compound	space group	case	method	remark	result	observed
Cd$_3$Ga$_2$GeO$_8$	Cm	-	HSE06@PBE	-	theoretical electronic band gap 2.01 eV	-
Ni2CuSn	Ama2	(100) surface, 4.2 Å film	PBE	doubtful: it includes the strain energy of another functional's geometry	surface energy γ 0.93 J/m2	-
Fe$_2$Ni$_3$	-	(100)-oriented film, about 7 Å thick ({211} on the underlying cubic axes)	r²SCAN	-	DOS within ~0.2 eV of E$_F$ 0.950 states/eV per atom; spin polarisation near the Fermi level -68.54 %; max. atomic spin moment m$_s$ 3.122 μ_B	-
HfO$_2$	Pca2$_1$	(100)-oriented surface, 5.2 Å film	HSE06@PBE	-	theoretical direct gap E$_g$,dir 5.914 eV	bulk HfO2 (monoclinic, P21/c): smallest direct gap 5.61 eV (powder, 300 K, diffuse reflectance)